Sr2CoB2O6 (C2/m) by DFT-PBEsol => maximum atom-resolved spin moment 2.587 μ_B, N(E) within ~0.4 eV of EF 0.346 states/eV per atom, spin polarization ratio near the Fermi energy -98.45 %
In3Y4BN8 (P3m1), 10 GPa by DFT-HSE06 => CBM effective mass 0.19 m_0
SrPdO3 (P63/mmc) by DFT-r2SCAN => formation energy per atom -1.57 eV per atom
LuSiO (R-3m) by r2SCAN-L => reciprocal of the direction-averaged inverse hole effective mass 0.608 m_0
TiNb2WCo2 (I4mm), +3% biaxial strain in the (001) plane by DFT-r2SCAN => unit-cell parameter a 4.572 Å, c lattice constant 17.54 Å, calculated density 9.701 g cm⁻³, average nearest-neighbor distance ⟨dNN⟩ 2.690 Å, shortest center-to-vertex distance in the Ti coordination polyhedron 2.648 Å, longest Ti bond length in the first coordination shell 3.233 Å
C26H8Br2F14N2O4 (P-1), 2 GPa by r2SCAN+D3(BJ) => volume 10.1 Å³/atom; vs expt.: C26H8Br2F14N2O4 (P-1) at ambient pressure: volume 11.57 Å³/atom (100 K, diffraction)
NaPuCO5 (P63/mmc), +2.4% biaxial strain in the (11-20) plane by DFT-PBEsol => volume 13.1 Å³/atom
MnRh2Al (P4/mmm) by DFT-PBEsol => formation energy per atom -0.63 eV per atom
Ga3Al2P4Sb (Imm2), +1.5% biaxial strain in the (001) plane by DFT-r2SCAN => calculated band gap 1.05 eV
D0a MoNi3, biaxial ε∥ = +2.4%, (010) plane by DFT-r2SCAN => volume 11.9 Å³/atom; vs expt.: unstrained MoNi3 (Pmmn): volume 11.90 Å³/atom (diffraction)
TaAl8 (I4/mmm) by MS2 => volume 16.2 Å³/atom
Mo2RhNi (P4/mmm) by MACE-MPA-0 (machine-learned potential) => elastic modulus C44 150.4 GPa, Poisson's ratio (Voigt–Reuss–Hill average) 0.309, longitudinal wave velocity of the polycrystalline aggregate 6.333 km s⁻¹, transverse wave speed cT in a polycrystalline solid 3.330 km s⁻¹, Debye temperature (elastic) 459.6 K
ZnZrO3 (I4/mcm) by DFT-r2SCAN => volume 12.4 Å³/atom
ordered Mg0.5Zn0.5O (I41/amd), constrained to the CdZnO2 lattice by DFT (LDA) => calculated band gap 1.25 eV; vs expt.: Mg0.5Zn0.5O (alloy): band gap 4.5 eV (film, metastable solid solution)
rock-salt gallium phosphide by HSE12s => calculated band gap 0.00 eV; vs expt.: GaP (F-43m): band gap 2.26 eV (300 K)
Na2PtC6N6 (P-31m) by DFT-r2SCAN (remark: doubtful: the result may have an error that comes from the set-up or the analysis) => CBM effective mass 3.44 m_0
AgScSeTe (R3m) by DFT-PBEsol (remark: without LO-TO splitting) => highest-frequency Γ mode without LO–TO splitting 213 cm⁻¹
Pd12AuSn3 (P4/mmm) by DFT-r2SCAN => N(E) within ~0.4 eV of EF 0.687 states/eV per atom
In3P2As (Immm) by SevenNet-l3i5 (machine-learned potential) => minimum optical phonon frequency ω_min at the Γ point (imaginary modes negative) 29.54 cm⁻¹
Bi2Si3Se9 (P63/m) by rev-vdW-DF2 => formation energy per atom -0.22 eV per atom
CmSe2 (Fm-3m) by rMS-RPBEl => net spin moment 2.01 Bohr magnetons per atom
Mn3AuN (P-4m2) by vdW-DF-C09 => N(E) within ~0.4 eV of EF 0.900 states/eV per atom, maximum atom-resolved spin moment 2.939 μ_B
Mg3Hg2Se5 (R3m) by SevenNet-l3i5 (machine-learned potential) => volume 28.6 Å³/atom
PtNb2S6 (P-1), ordered, space group Cm by BEEF-vdW => N(E) within ~0.4 eV of EF 0.446 states/eV per atom
NiAs-type IrSn (P63/mmc), 6 GPa by DFT-r2SCAN => calculated band gap 0.00 eV
Ba2LuRuO6 (Fm-3m) by DFT (LDA) => net spin moment 0.28 Bohr magnetons per atom
germania (P63/mmc) by DFT-PBEsol => CBM effective mass 0.30 m_0
AgZnInTe3 (Cm) by DFT-PBEsol => volume 31.3 Å³/atom
NaSrCoH6 (F-43m) by vdW-DF-C09 => volume 10.3 Å³/atom
CaAu5Ga2 (Immm), constrained to the CaAu5Si2 lattice by OFR2 => N(E) within ~0.2 eV of EF 0.423 states/eV per atom
RuCo3Si8 (Cmmm) by DFT-r2SCAN => volume 13.1 Å³/atom
SrSbVO5 (P-1), biaxial ε∥ = -3%, (100) plane by SevenNet-0 (machine-learned potential) => strain energy per atom 5.622 meV/atom, average in-plane stress (tensile positive) -1.964 GPa